Crystal, Space group, Case, measured, Theory, Remark, Result
2H-WTe2, "P63/mmc, No. 194", -, -, r²SCAN, -, Frohlich coupling (hole) 0.049; Frohlich coupling (electron) 0.046
Sr2Cu2CoO2S2, "I4/mmm, No. 139", -, -, r²SCAN, -, rms displacement along one axis at 298 K (Sr) 0.085 Å; rms displacement along one axis at 298 K (Cu) 0.141 Å; rms displacement along one axis at 298 K (Co) 0.081 Å; rms displacement along one axis at 298 K (O) 0.092 Å; rms displacement along one axis at 298 K (S) 0.095 Å
Ba3MgRu2O9, "P63/mmc, No. 194", -, -, r²SCAN and HSE06, -, highest polar longitudinal frequency 734 cm-1
RbB3O5, P212121, -, -, r²SCAN, -, elastic constant (C44) 34.8 GPa; elastic constant (C55) 17.5 GPa; elastic constant (C66) 16.4 GPa
orthorhombic MgGeN2, "Pna21, No. 33", -, "MgGeN2 (Pna21): band gap 4.28 eV (film, optical transmittance)", r²SCAN, -, band gap at 300 K in r2SCAN 2.91 eV
Ag2MgP2S6, "C2/c, No. 15", at 300 K, -, r²SCAN+rVV10, -, frequency below which heat is carried (50%) 37 cm-1; frequency below which heat is carried (90%) 139 cm-1
Ba3AlP3, "Cmce, No. 64", hole-type charge carriers, -, HSE06 with spin–orbit coupling, -, Seebeck coefficient at 300 K (doping 1e+18 per cm³) 573 μV/K; Seebeck coefficient at 300 K (doping 1e+19 per cm³) 376 μV/K; Seebeck coefficient at 300 K (doping 1e+20 per cm³) 190 μV/K; Seebeck coefficient at 300 K (doping 1e+21 per cm³) 56 μV/K
ErAgPb, "P-62m, No. 189", -, -, r²SCAN, -, mean on site force constant (Er) 80 N/m; mean on site force constant (Ag) 58 N/m; mean on site force constant (Pb) 121 N/m
rhombohedral DyOF, -, electron carriers, -, r²SCAN with spin–orbit coupling, -, Seebeck coefficient at 300 K (doping 1e+18 per cm³) -661 μV/K; Seebeck coefficient at 300 K (doping 1e+19 per cm³) -463 μV/K; Seebeck coefficient at 300 K (doping 1e+20 per cm³) -264 μV/K; Seebeck coefficient at 300 K (doping 1e+21 per cm³) -78 μV/K
In6Se7, "P21/m, No. 11", at 300 K, -, r²SCAN+rVV10, -, median free path (heat carriers) 4.1 nm; median speed (heat carriers) 1.2 km/s; median lifetime (heat carriers) 3.4 ps
CsCl-type BaTe, -, -, BaTe (Fm-3m): volume 42.62 Å³/atom (diffraction), r²SCAN+rVV10, -, volume 37.3 Å³ per atom
Zr3Ni4Bi4, "I-42m, No. 121", -, -, r²SCAN, signs depend on the cell's orientation, second-harmonic coefficient (d14) -255 pm/V
Bi4Ta2O11, "P-1, No. 2", -, -, r²SCAN, -, mean on site force constant (Bi) 191 N/m; mean on site force constant (Ta) 453 N/m; mean on site force constant (O) 175 N/m
BaZn2(PO4)2, "P21/c, No. 14", -, -, r²SCAN, -, mean phonon frequency (Ba) 94 cm-1; mean phonon frequency (Zn) 189 cm-1; mean phonon frequency (P) 642 cm-1; mean phonon frequency (O) 503 cm-1
SrCoGe2O6, "C2/c, No. 15", -, -, r²SCAN+U, -, "rms displacement at 298 K (Sr, a) 0.096 Å; rms displacement at 298 K (Sr, b) 0.074 Å; rms displacement at 298 K (Sr, c) 0.083 Å; rms displacement at 298 K (Co, a) 0.081 Å; rms displacement at 298 K (Co, b) 0.076 Å; rms displacement at 298 K (Co, c) 0.071 Å"
Cs2KRh(CN)6, "P21/c, No. 14", electron carriers, -, HSE06 with spin–orbit coupling, "The electrons are so heavy that they may hop rather than move in bands, which the calculation assumes", Seebeck coefficient at 600 K (doping 1e+18 per cm³) -780 μV/K; Seebeck coefficient at 600 K (doping 1e+19 per cm³) -582 μV/K; Seebeck coefficient at 600 K (doping 1e+20 per cm³) -383 μV/K; Seebeck coefficient at 600 K (doping 1e+21 per cm³) -179 μV/K